Computed values

Formula & Symmetry & Case & Functional & Remark & Result & expt. \\
\hline
CuAl2-type Mn₂B & - & - & DFT (r2SCAN) & - & energy of formation -0.3 eV/atom & formation enthalpy -91.6 kJ/mol, or -0.316 eV/atom (tetragonal, 298 K) \\
tetragonal Nb₅Si₃ & I4/mcm, no. 140 & - & hybrid DFT (HSE06) & - & energy of formation -0.8 eV/atom & formation enthalpy -451.87 kJ/mol (298 K) \\
hexagonal MnAs & - & - & revPBE & - & volume 17 Å³/atom & MnAs (Pnma): volume 16.73 Å³/atom (diffraction) \\
jalpaite Ag₃CuS₂ & - & - & DFT (r2SCAN) & - & energy of formation -0.1 eV/atom & - \\
spinel MnFe₂O₄ & Fd3̄m, no. 227 & - & HSE06+D3 & D3 may have made this false & computed least direct gap 1.56 eV & - \\
B2 ErAu & - & - & BEEF-vdW & - & energy of formation -0.8 eV/atom & - \\
hP12-WB₂ & - & - & PBE0 & - & isotropic shear modulus 263 GPa; isotropic Young's modulus 630 GPa; isotropic Poisson's ratio 0.200; elastic constant C11 665 GPa; elastic constant C12 144 GPa; elastic constant C13 189 GPa & - \\
Ga4SnS7 & Pc & on the r2SCAN structure & PBEsol-1/2 & - & computed band gap 3.2 eV & band gap 3.1 eV \\
Bi12SiO20 & I23 & - & PBE0 & - & lattice constant a 10.162 Å & a = 10.104 Å (cubic, 296 K) \\
tetragonal InAlP₂ & I4̄2d, no. 122 & on the r2SCAN structure & an optimally tuned hybrid with spin-orbit coupling & - & computed band gap 2.5 eV & Al0.5In0.5P (alloy, F-43m): smallest direct gap 2.69 eV (film, 5 K) \\
K2Zn(CN)4 & Fd-3m & - & r2SCANh & - & energy of formation -0.2 eV/atom & formation enthalpy -100 kJ/mol (298 K) \\
tetragonal FeSb₂O₄ & P4₂/mbc, no. 135 & - & LAK & in its own antiferromagnetic order & net moment 0.0 μB/atom & - \\
rhombohedral CoTiO₃ & R3̄, no. 148 & - & vdW-DF2 & - & lattice constant a 5.169 Å; lattice constant c 14.248 Å & a = 5.064, c = 13.908 Å (ilmenite, 150 K, neutron powder diffraction) \\
hexagonal K₃SmGa₃B₁₂S₁₂I & P6₃22, no. 182 & on the r2SCAN structure & HISS & 4f levels left out & computed band gap 3.9 eV & optical gap 2.35 eV (diffuse reflectance) \\
orthorhombic Li₂GeO₃ & Cmc2₁, no. 36 & - & DFT (PBE) & - & elastic constant C33 127 GPa; elastic constant C44 50.6 GPa; elastic constant C66 35.8 GPa & - \\
InI & Cmcm & on the r2SCAN+rVV10 structure & G₀W₀@r2SCAN, plus r2SCAN's shift by spin-orbit coupling & - & computed least direct gap 2.00 eV & - \\